DFT results

B2 TiRu (Pm-3m) / LDA (VWN) / N(E) within ~0.2 eV of E_F: 0.276 states/eV per atom / Fermi velocity averaged over the Fermi surface: 6.669 10⁵ m/s
BN (No. 42), +1% biaxial strain in the (010) plane / DFT (LDA) / E_strain: 6.019 meV per atom / mean in-plane stress σ_∥ (positive = tensile): 10.72 GPa
B1 NaCl, -1.5% biaxial strain in the (001) plane / GW (G₀W₀@PBE) / calculated band-gap energy: 8.16 eV [measured: unstrained NaCl (Fm-3m): band gap = 9.0 eV (approximate value)]
Cu2Ge (No. 129) / DFT-PBEsol (remark: without LO-TO splitting) / highest phonon wavenumber at q = 0 (without LO–TO splitting): 226 cm⁻¹
SnCd2SSe2 (No. 107), on the lattice of Pb2SnSSe2 / DFT-r2SCAN / N(E) within ~0.2 eV of E_F: 0.146 states/eV per atom
rocksalt ScN (No. 225) / DFT-PBEsol / compression modulus: 213 GPa [measured: bulk modulus = 221 GPa (powder, synchrotron XRD in a diamond anvil cell to 53.9 GPa)]
AlB2-type TaB2 / DFT-PBEsol / N(E) within ~0.4 eV of E_F: 0.319 states/eV per atom / G_VRH: 211.8 GPa / VRH Young's modulus: 520.5 GPa / elastic stiffness constant C11: 627.5 GPa / elastic stiffness constant C12: 148.3 GPa / elastic stiffness constant C13: 213.6 GPa [measured: shear modulus = 228 GPa (powder), Young's modulus = 550 GPa]
SnS (No. 131) / DFT-PBE (remark: doubtful: it includes the strain energy of another functional's geometry) / E_form: -0.14 eV atom⁻¹ [measured: SnS (Pnma): formation enthalpy = -100 kJ/mol (298 K)]
AlB2-type NbB2 / DFT-PBE / average volume per atom: 9.3 Å^3/atom
Ge2SiC (No. 115) / DFT-PBE / average volume per atom: 16.9 Å^3/atom
NbHfC2 (No. 123), 1 + 1 superlattice / DFT-r2SCAN / E_form: -0.92 eV atom⁻¹
alpha-Zr (No. 194) / EAM (force field) / average volume per atom: 23.2 Å^3/atom [measured: volume = 23.28 Å³/atom (diffraction)]
β-Cu2BaS2, -1.5% biaxial strain in the (001) plane / PET-MAD-S 1.6 (machine-learned potential) / E_strain: 3.547 meV per atom / mean in-plane stress σ_∥ (positive = tensile): -2.107 GPa
WVSi4 (No. 123) / DFT-r2SCAN / wavenumber of the lowest-lying optical phonon at the Brillouin zone centre (negative if imaginary): 198.9 cm⁻¹
AlTi2N MAX phase, -1.2% biaxial strain in the (0001) plane / PET-OMAD-S (machine-learned potential) / average volume per atom: 12.6 Å^3/atom
Hg4TeSe3 (P-43m) / DFT-PBEsol / crystal density: 7.970 g/cm^3 / average distance from each atom to its closest neighbor: 2.690 Å / a-axis lattice constant: 6.241 Å / average bond length from Te to its 4 closest atoms: 2.784 Å / average bond length from Se to its 4 closest atoms: 2.677 Å
rocksalt CdTe / DFT (LDA) (remark: doubtful: it includes the strain energy of another functional's geometry) / relative energy vs. the wurtzite polymorph: 97.90 meV per atom
TiRh3 (Pm-3m) / PW91 / N(E) within ~0.2 eV of E_F: 0.922 states/eV per atom / Fermi velocity averaged over the Fermi surface: 4.035 10⁵ m/s
L11 CuPt, at 20 GPa / DFT-PBE / average volume per atom: 12.9 Å^3/atom
wurtzite ZnO (No. 186), at 2.5 GPa / Tersoff (force field) / average volume per atom: 11.6 Å^3/atom [measured: ZnO (P63mc) at ambient pressure: volume = 11.90 Å³/atom (293 K, diffraction)]
rocksalt CaSe, +1.2% biaxial strain in the (001) plane / SevenNet-0 (machine-learned potential) / E_strain: 2.184 meV per atom / mean in-plane stress σ_∥ (positive = tensile): 1.069 GPa
fluorite-type LuH2 (No. 225) / PET-OMAD-S (machine-learned potential) / compression modulus: 109 GPa
In3STe2 (P-3m1) / DFT-PBEsol / wavenumber of the lowest-lying optical phonon at the Brillouin zone centre (negative if imaginary): 60.69 cm⁻¹
alpha-quartz SiO2 (No. 154) / SCAN (remark: doubtful) / harmonic average of the effective mass of holes over crystal directions: 3.247 mₑ